LiNbS3 (space group R-3) by GGA-PBEsol (remark: doubtful) → total (electronic + ionic) dielectric constant 48.3
Sr2NaAuO4 (space group P4/mmm) by HSE → volume 14.8 Å³/atom
Ta4Pd3Pt (space group Fmm2) by MACE-MPA-0 (machine-learned potential) → minimum optical phonon frequency ω_min at the Γ point (imaginary modes negative) 39.27 cm^-1
ZrTi4Co (space group P4/mmm) by r²SCAN → N(E) within ~0.2 eV of EF 0.946 states/eV per atom, spin polarization around the Fermi energy -3.29 %, largest atomic spin magnetic moment 1.191 Bohr magnetons
Ta5V4Co (space group P4/mmm) by PET-OMat-S (machine-learned potential) → minimum optical phonon frequency ω_min at the Γ point (imaginary modes negative) 35.58 cm^-1
Co2PtAl3 (space group P4/mmm) by rev-vdW-DF2 (remark: without LO-TO splitting) → top zone-centre optical mode 377 cm^-1
Hf2IrSi2 (space group P4/mbm) by r²SCAN → volume 16.1 Å³/atom
Co3NiCu2 (space group P4mm), (001) in-plane biaxial strain of -0.5% by r²SCAN → N(E) within ~0.2 eV of EF 0.653 states/eV per atom, spin polarization around the Fermi energy -57.82 %, largest atomic spin magnetic moment 1.927 Bohr magnetons, strain-induced change in total energy 0.459 meV atom⁻¹, average in-plane stress (tensile positive) -1.288 GPa
ScCu7O12 (space group Im-3), (110) in-plane biaxial strain of -1.5% by SevenNet-l3i5 (machine-learned potential) → volume 9.5 Å³/atom
CoB (space group Pnma), +4.5% shear strain between [100] and [010] by r²SCAN → average nearest-neighbour interatomic distance 1.944 Å, minimum first-shell distance around Co 2.061 Å, largest Co–ligand distance in the first coordination shell 2.179 Å
Ba6W3O14 (space group P3) by r²SCAN → volume 18.2 Å³/atom
FePd2Ni (space group P2/m), at 12 GPa by PET-OMat-S (machine-learned potential) → volume 12.5 Å³/atom
Sn2Ta2O7 (space group C2/m) by HLE17 → theoretical energy gap 2.12 eV
Ru7Ni (space group Fm-3m) by SevenNet-0 (machine-learned potential) → compression modulus 277 GPa
Mg4Sc5Ni (space group P4/mmm), +2% uniaxial strain along [001], other dimensions held by HSE → N(E) within ~0.2 eV of EF 0.587 states/eV per atom, strain-induced change in total energy 1.968 meV atom⁻¹, uniaxial stress (tension positive) 1.376 GPa
GaAl4N5 (space group Imm2) by PET-OMAD-S (machine-learned potential) → volume 10.7 Å³/atom
FeB (space group Cmcm), ↑↑ spin arrangement by LDA → volume 7.6 Å³/atom [expt.: FeB (Pnma): volume = 8.23 Å³/atom (300 K, diffraction)]
Fe3Pd2Ni (space group Imma), (001) in-plane biaxial strain of +1.6%, no out-of-plane cell relaxation by GGA-PBEsol → N(E) within ~0.4 eV of EF 0.750 states/eV per atom, spin polarization around the Fermi energy -54.40 %, largest atomic spin magnetic moment 2.935 Bohr magnetons, strain-induced change in total energy 8.238 meV atom⁻¹, average in-plane stress (tensile positive) 6.353 GPa
Mo4IrRhCu2 (space group P4/mmm), (001) in-plane biaxial strain of -1.5% by HSE → theoretical energy gap 0.00 eV
cubic perovskite LaTiO3 by revTPSS → N(E) within ~0.2 eV of EF 0.405 states/eV per atom
LaScCu2O4 (space group P-3m1) by HSE → compression modulus 119 GPa
Ca2NiCd3Ga4 (space group P-4m2) by r²SCAN (remark: doubtful) → N(E) within ~0.2 eV of EF 0.431 states/eV per atom
V3Mo2Cr4 (space group P-3m1), at 20 GPa by MACE-MPA-0 (machine-learned potential) → volume 12.3 Å³/atom
rock-salt AlN by r2SCANh → theoretical lowest direct bandgap 7.417 eV [expt.: AlN (F-43m): smallest direct gap = 5.93 eV (film, spectroscopic ellipsometry)]